Computed values

Compound  Symmetry  experiment  Theory  Remark  top zone-centre optical mode [cm⁻¹]
defect chalcopyrite zinc gallium selenide  I-4  highest zone-centre phonon 259 cm⁻¹ (room-temperature Raman)  PET-OMAD-S (machine-learned potential)  without LO-TO splitting  253